Calculated properties

According to DFT-PBEsol, SrAl2C2 (space group P-3m1) (remark: without LO-TO splitting) has a highest phonon wavenumber at q = 0 (without LO–TO splitting) of 558 cm-1.
At the PET-MAD-S 1.6 (machine-learned potential) level, rhombohedral GaAl3InCuO8 (space group R3m, no. 160) (remark: without LO-TO splitting) shows a highest phonon wavenumber at q = 0 (without LO–TO splitting) of 766 cm-1.
According to DFT-r2SCAN, rhombohedral AuFeF6 (space group R-3, no. 148) (+1.6% biaxial strain in the (10-10) plane, other dimensions held) (remark: without LO-TO splitting) has a highest phonon wavenumber at q = 0 (without LO–TO splitting) of 508 cm-1.
At the r2SCAN+D3(BJ) level, monoclinic GaSeI (space group P21/m, no. 11) (remark: without LO-TO splitting) shows a highest phonon wavenumber at q = 0 (without LO–TO splitting) of 292 cm-1.
According to DFT-PBEsol, tetragonal InPt2Mg (space group I4/mmm, no. 139) (remark: without LO-TO splitting) has a highest phonon wavenumber at q = 0 (without LO–TO splitting) of 288 cm-1.
According to DFT-PBEsol, α-PtTi (+1.12% shear strain between [100] and [010]) (remark: without LO-TO splitting) has a highest phonon wavenumber at q = 0 (without LO–TO splitting) of 258 cm-1.
According to rVV10, CaClI (space group C2/m) (remark: without LO-TO splitting) has a highest phonon wavenumber at q = 0 (without LO–TO splitting) of 237 cm-1.
As measured, CuO (monoclinic (tenorite), C2/c) has a highest zone-centre phonon of 625 cm⁻¹ (powder, 300 K, Raman spectroscopy). According to PET-OMAD-S (machine-learned potential), CuO (space group R3m) (remark: without LO-TO splitting) has a highest phonon wavenumber at q = 0 (without LO–TO splitting) of 444 cm-1.
At the DFT-PBEsol level, monoclinic Ca2SiO4 (space group P21/m, no. 11) (remark: without LO-TO splitting) shows a highest phonon wavenumber at q = 0 (without LO–TO splitting) of 949 cm-1.
According to DFT-r2SCAN, monoclinic FeAsS (space group P21/c, no. 14) (at 3 GPa) (remark: without LO-TO splitting) has a highest phonon wavenumber at q = 0 (without LO–TO splitting) of 467 cm-1.
Experimentally, MnTe2 (Pa-3) has a highest zone-centre phonon of 183 cm⁻¹ (single crystal, polarised Raman scattering). According to rVV10, trigonal MnTe2 (space group P-3m1, no. 164) (remark: without LO-TO splitting) has a highest phonon wavenumber at q = 0 (without LO–TO splitting) of 219 cm-1.
According to DFT-r2SCAN, rhombohedral Bi2ZrCa (space group R-3m, no. 166) (-2.4% uniaxial strain along [1-100]) (remark: without LO-TO splitting) has a highest phonon wavenumber at q = 0 (without LO–TO splitting) of 182 cm-1.
At the PET-OMAD-S (machine-learned potential) level, rhombohedral NbYN2 (space group R-3m, no. 166) (remark: without LO-TO splitting) shows a highest phonon wavenumber at q = 0 (without LO–TO splitting) of 554 cm-1.
At the PBEsol+SOC level, cubic GaAg3 (space group Pm-3m, no. 221) (remark: without LO-TO splitting) shows a highest phonon wavenumber at q = 0 (without LO–TO splitting) of 171 cm-1.
At the rVV10 level, SnTi2S6 (space group C2/m) (on the lattice of SnTi2Se6) (remark: without LO-TO splitting) shows a highest phonon wavenumber at q = 0 (without LO–TO splitting) of 348 cm-1.
According to DFT-r2SCAN, monoclinic TaNS (space group C2/m, no. 12) (remark: without LO-TO splitting) has a highest phonon wavenumber at q = 0 (without LO–TO splitting) of 869 cm-1.
At the GFN1-xTB (tight binding) level, tetragonal Ag8Pt (space group I4/mmm, no. 139) (remark: without LO-TO splitting) shows a highest phonon wavenumber at q = 0 (without LO–TO splitting) of 159 cm-1.
Experimentally, unstrained CoSi (P213) has a highest zone-centre phonon of 420 cm⁻¹ (single crystal, infrared reflectivity). At the PET-OMat-S (machine-learned potential) level, CsCl-type CoSi (+1% uniaxial strain along [001], other dimensions held) (remark: without LO-TO splitting) shows a highest phonon wavenumber at q = 0 (without LO–TO splitting) of 259 cm-1.
At the DFT-PBEsol level, monoclinic Zn2CaCs2Se3S (space group Cm, no. 8) (on the lattice of Cs2SrZn2Se3S) (remark: without LO-TO splitting) shows a highest phonon wavenumber at q = 0 (without LO–TO splitting) of 241 cm-1.
According to BEEF-vdW, cubic Zn2HfMg (space group Fm-3m, no. 225) (remark: without LO-TO splitting) has a highest phonon wavenumber at q = 0 (without LO–TO splitting) of 238 cm-1.
According to DFT-PBEsol, monoclinic Cu4Tl2KRbTe4 (space group C2/m, no. 12) (remark: without LO-TO splitting) has a highest phonon wavenumber at q = 0 (without LO–TO splitting) of 194 cm-1.
According to PET-MAD-S 1.6+D3(BJ) (machine-learned potential), rhombohedral Zn2HgMgS4 (space group R3m, no. 160) (+1.2% biaxial strain in the (0001) plane) (remark: without LO-TO splitting) has a highest phonon wavenumber at q = 0 (without LO–TO splitting) of 384 cm-1.
At the PET-OMAD-S (machine-learned potential) level, InGaAlN3 (space group Cm) (remark: without LO-TO splitting) shows a highest phonon wavenumber at q = 0 (without LO–TO splitting) of 684 cm-1.
At the HSE06+D3 level, monoclinic AuAsS2 (space group Pm, no. 6) (remark: without LO-TO splitting) shows a highest phonon wavenumber at q = 0 (without LO–TO splitting) of 448 cm-1.
According to DFT-PBEsol, MgCd2HgS4 (space group I-42m) (-1% biaxial strain in the (001) plane) (remark: without LO-TO splitting) has a highest phonon wavenumber at q = 0 (without LO–TO splitting) of 348 cm-1.
At the MACE-MPA-0 (machine-learned potential) level, trigonal TiVSi2C4 (space group P3m1, no. 156) (remark: without LO-TO splitting) shows a highest phonon wavenumber at q = 0 (without LO–TO splitting) of 731 cm-1.
According to DFT-r2SCAN, trigonal PbRaSeO6 (space group P312, no. 149) (remark: without LO-TO splitting) has a highest phonon wavenumber at q = 0 (without LO–TO splitting) of 660 cm-1.
According to DFT-HSE06, tetragonal Ga2SbTe4 (space group I4/m, no. 87) (remark: without LO-TO splitting) has a highest phonon wavenumber at q = 0 (without LO–TO splitting) of 227 cm-1.
According to DFT-HSE06, tetragonal Ni2ZrAs2 (space group I4/mmm, no. 139) (remark: without LO-TO splitting) has a highest phonon wavenumber at q = 0 (without LO–TO splitting) of 281 cm-1.
According to MACE-MPA-0 (machine-learned potential), tetragonal La2YMgO (space group P4/mmm, no. 123) (remark: without LO-TO splitting) has a highest phonon wavenumber at q = 0 (without LO–TO splitting) of 336 cm-1.
When unstrained Bi (rhombohedral (A7), R-3m) is measured, the highest zone-centre phonon is 98 cm⁻¹ (Raman). At the DFT-HSE06 level, rhombohedral Bi (space group R-3m) (+0.8% biaxial strain in the (11-20) plane) (remark: without LO-TO splitting) shows a highest phonon wavenumber at q = 0 (without LO–TO splitting) of 117 cm-1.
According to DFT-PBEsol, Cu2GeSSe2 (space group Imm2) (remark: without LO-TO splitting) has a highest phonon wavenumber at q = 0 (without LO–TO splitting) of 295 cm-1.